Calculated properties

compound  symmetry  case  experiment  theory  remark  formation enthalpy [eV per atom]
zinc-blende SiGe  F-43m  -  -  r2SCAN  -  0.0
tetragonal Ni$_2$SrGe$_2$  I4/mmm, #139  -  -  PET-OMat-S (machine-learned potential)  -  -0.5
trigonal MoHfTa$_2$Se$_8$  P3m1, #156  -  -  LDA  doubtful: it includes the strain energy of another functional's geometry  -0.8
tetragonal Fe$_3$Mn  P4/mmm, #123  -  -  AM05  doubtful: it includes the strain energy of another functional's geometry  0.0
Hf4CN3  C2/m  started as C2/m (form 1)  -  PET-MAD-S 1.6 (machine-learned potential)  -  -1.8
trigonal ReMo$_3$S$_5$Se$_3$  P3m1, #156  -  -  rev-vdW-DF2  -  -0.8
orthorhombic ZrSrO$_3$  Imma, #74  -  ZrSrO3 (Pnma): formation enthalpy = -1767.3 kJ/mol (298 K)  MACE-MPA-0 (machine-learned potential)  -  -3.4
CdZnO2  P-6m2  -  -  PBEsol  -  -1.1
rhombohedral LuSF  R$\bar{3}$m, #166  -  -  PBEsol  -  -2.9
orthorhombic Li$_3$InO$_2$  Cmce, #64  -  -  PBEsol  -  -1.3
HfNb5CN5  P4mm  -  -  PBEsol  -  -1.3
orthorhombic Nb$_3$TaC$_4$  Cmmm, #65  -  -  PET-OMat-S (machine-learned potential)  -  -0.6
orthorhombic CuThAgS$_3$  Cmcm, #63  -  -  r2SCAN  -  -1.2
orthorhombic OsPBi  Pmn2$_1$, #31  -  -  PBE  -  0.0
Rb2TaNbO6  Pm  -  -  PBEsol  -  -2.6
In2GaSb3  Cm  -  -  r2SCAN+D3(BJ)  doubtful: it includes the strain energy of another functional's geometry  -0.2
orthorhombic ZnSn$_2$O$_3$  Cmme, #67  -  -  rev-vdW-DF2  -  -1.3
tetragonal Ni$_3$Pd$_3$Mn$_2$  P4mm, #99  -  -  PBEsol  -  -0.1
rock-salt SnSe  -  -  SnSe (Pnma): formation enthalpy = -21.5 kcal/mol (298 K)  PBE  -  -0.4
orthorhombic Ru$_3$WO$_8$  Pmmm, #47  -  -  PBEsol  -  -1.4
hexagonal PtGe  P6$_3$/mmc, #194  -  PtGe (Pnma): formation enthalpy = -90.79 kJ/mol (direct synthesis calorimetry)  PBEsol  doubtful: it includes the strain energy of another functional's geometry  -0.4
Bi3AlO6  Imm2  -  -  MACE-MPA-0 (machine-learned potential)  -  -1.7
trigonal Mg$_4$SSe$_2$Te  P3m1, #156  -  -  PBE  -  -1.2
Zn3Hg3S3TeSe2  P31m  -  -  PBEsol  -  -0.4